Simulation summary

According to r2SCAN, intermetallic CrCo4Ga3 (P4/mmm, No. 123) has a theoretical band gap of 0.00 eV.
At the r2SCAN level, Hg2Mg4SeTe5 (P3m1, No. 156) (remark: without LO-TO splitting) shows an ω_max(Γ) of 300 cm⁻¹.
At the MACE-MPA-0 (machine-learned potential) level, intermetallic ScFe5 (P6/mmm, No. 191) (+4.5% shear strain between [1-100] and [11-20]) shows an energy difference ΔE with respect to the unstrained lattice of 6.552 meV/atom and a stress in shear of 3.434 GPa.
According to r2SCAN, zirconium mercury antimonide (ZrHg2Sb) (I-4m2, No. 119) (-2.4% biaxial strain in the (001) plane) has a theoretical band gap of 0.00 eV.
At the HSE06 level, intermetallic Au4Cu3 (Immm, No. 71) shows a theoretical band gap of 0.00 eV.
According to PBEsol, intermetallic Fe3Co4Sn2 (P-3m1, No. 164) has a magnetic moment of 1.47 Bohr magnetons per atom.
At the r2SCAN level, TiB (Pnma) (+1.2% biaxial strain in the (010) plane) shows a volume of 10.8 Å³/atom. Experimentally, unstrained TiB (Pnma) has a volume of 10.67 Å³/atom (diffraction).
At the mBEEF level, calcium lead tin telluride (CaPbSn2Te4) (Imma, No. 74) (Imma order with 62% unlike pairs) (remark: doubtful: it includes the strain energy of another functional's geometry) shows a total-energy difference E − E(ordered P2/m) of 1.115 meV/atom.
According to HSE06, SiC2N4 (Pn-3m) (+3% biaxial strain in the (001) plane, other dimensions held) has a theoretical min. direct gap of 5.546 eV, an energy difference ΔE with respect to the unstrained lattice of 24.76 meV/atom and a mean biaxial stress (tension positive) of 6.220 GPa.
According to PBEsol, Cr2FeNi3 (P4/mmm) (remark: without LO-TO splitting) has an ω_max(Γ) of 303 cm⁻¹.
At the r2SCAN level, Ir2Ni2Cu2AlGa5 (I4mm, No. 107) (at 4 GPa) shows a volume of 12.7 Å³/atom.
At the LDA level, intermetallic TiAl2 (Cmmm, No. 65) shows a mean density of states in a window of roughly ±0.2 eV centred on E_F of 0.436 states/eV per atom.